Simulation summary

At the GGA-PBEsol level, an ultrathin sheet of Gd1 I1 S1 shows a highest spin magnetic moment among all atomic sites of 6.921 μB.
According to MACE-MPA-0 (machine-learned potential), HfTa2Te6 (C2/m) (remark: doubtful: it includes the strain energy of another functional's geometry) has an E_f of -0.5 eV atom⁻¹.
According to GAM, a (001)-oriented tetragonal Al1 Fe2 surface (I4₁/amd) (slab thickness = 11.2 Å) has an average DOS within approximately ±0.2 eV of the Fermi level of 0.677 states/eV per atom, a spin polarisation in the vicinity of the Fermi level of -41.99 % and a highest spin magnetic moment among all atomic sites of 2.667 μB.
According to HSE, a neutral P vacancy in Sc7P3 (P63mc) (40-atom cell, Sc-rich) (remark: doubtful: it includes the strain energy of another functional's geometry) has a formation enthalpy of 0.6 eV.
According to DFT-LDA, tetragonal Cr1 Mg6 Mn1 O8 (P4/mmm) has an average DOS within approximately ±0.4 eV of the Fermi level of 0.403 states/eV per atom, a spin polarisation in the vicinity of the Fermi level of 4.50 % and a highest spin magnetic moment among all atomic sites of 4.677 μB.
According to PET-OMat-S (machine-learned potential), tetragonal Au2 Cu1 Ta1 (P4/mmm) has a B0 of 154 GPa.
According to r²SCAN, the neutral point defect Vac_Ge (site 3 of 8) in monoclinic Ge4 Sn3 (Cm) (cell size N_atoms = 42) has a calculated electronic gap between occupied and empty levels of 0.000 eV.
At the r²SCAN level, a (110)-oriented tetragonal Ag2 Ca1 Sr1 surface (P4/mmm) (slab thickness = 5.3 Å) shows an average DOS within approximately ±0.2 eV of the Fermi level of 0.810 states/eV per atom.
According to HSE06+D3(BJ), a neutral P vacancy (next to 1 Al and 3 Ga) in GaAl2P3 (P3m1) (24-atom cell) has a calculated electronic gap between occupied and empty levels of 0.000 eV.
According to r²SCAN+D3(BJ), orthorhombic Br1 F3 K2 Pd1 (Amm2) (remark: doubtful) has an average electron effective mass of 1.20 m0.
According to GGA-PBEsol, the neutral point defect Hᵢ in tetragonal C1 Mo2 Si2 Sr1 (P4/mmm) (24-atom simulation cell, with respect to the elemental phases) has a formation enthalpy of 0.1 eV.
At the GGA-PBEsol level, the neutral point defect Vac_In (6-fold site) in monoclinic Cd1 In4 O8 Zn1 (C2/m) (cell size N_atoms = 28) shows a total spin magnetic moment of the cell of 2.996 μB and a highest spin magnetic moment among all atomic sites of 0.352 μB.
According to DFT-LDA, a (112̄0)-oriented trigonal Li2 N2 U1 surface (P3̄m1) (slab thickness = 8.6 Å) has an E_vac − EF of 2.8 eV.
At the r²SCAN level, monoclinic Co2 Ir1 (C2/m) shows a magnetic moment of 1.5 μ_B/atom.
At the r²SCAN level, monoclinic Cs4 O4 Ru1 (C2/m) shows a magnetic moment of 0.2 μ_B/atom.
At the GW (G₀W₀@r²SCAN) level, the point defect Te_Ca in rock-salt CaO (Fm3̄m) (on 1 of 16 sublattice sites) (remark: doubtful: the run may have ended in a false, metastable or unconverged electronic or spin state) shows a calculated largest Eg near the Fermi energy of 2.088 eV and a calculated electronic gap between occupied and empty levels of 2.088 eV. When undoped CaO (Fm-3m) is measured, the band gap is 7.0 eV.